Computed values

We ran HSE06+BSE on Mg2ZnO3 in Immm (+1.2% shear strain between [010] and [100]) and found that its index of refraction at 589 nm (excitons included) is 1.962.
When vanadium(V) oxide in C2/m is calculated with hybrid DFT (HSE06), the calculated band gap is 2.4 eV. Experimentally, V2O5 (orthorhombic layered (Pmmn)) has an optical gap of 2.38 eV (optical reflectance).
When In2Te in P-3m1 is calculated with DFT (r2SCAN), the volume per atom is 31 A^3/atom.
We ran DFT (r2SCAN) on KTlPb2Cl6 in R3 and found that its εs is 18.
When BaIrPdO6 in P312 (-2.4% biaxial strain parallel to (0001)) is calculated with MACE-MPA-0 (machine-learned potential), the E_strained − E_unstrained is 9.487 meV atom⁻¹ and the mean in-plane stress (negative in compression) is -3.994 GPa.
When Cd2Zn3Se4Te in R3m (on the lattice of Mg2Zn3Se4Te) is calculated with DFT (r2SCAN), the lowest optical phonon frequency at Γ (imaginary shown as negative) is 17.82 1/cm.
When NbMoGe2 in Imm2 is calculated with DFT (r2SCAN), the volume per atom is 17 A^3/atom.
When CdCuOS in P4/nmm is calculated with DFT (PBEsol), the lowest optical phonon frequency at Γ (imaginary shown as negative) is 26.62 1/cm.
We ran optB88-vdW on cubic barium fluoride in Fm-3m (initially C2/m) and found that its formation energy per atom is -4.3 eV/atom. In experiments on BaF2 (Fm-3m), the formation enthalpy is -1215 kJ/mol (single crystal, 298 K).
When RuSn2 in I4/mcm (-0.8% biaxial strain in the (100) plane) is calculated with hybrid DFT (HSE06), the volume per atom is 19 A^3/atom. Experimentally, unstrained RuSn2 (I4/mcm) has a volume of 19.37 Å³/atom (diffraction).
When zinc-blende InP in F-43m (-0.75% biaxial strain in the (110) plane) is calculated with DFT (r2SCAN), the E_strained − E_unstrained is 1.259 meV atom⁻¹ and the mean in-plane stress (negative in compression) is -1.028 GPa.
When Pb2Sn2SeSTe2 in P2/m is calculated with DFT (r2SCAN) (remark: doubtful: the cell and its end members may not have kept one structure), the ΔH_mix relative to PbSnSeTe (P2/m) and PbSnSTe (P2/m) is 5.816 meV atom⁻¹.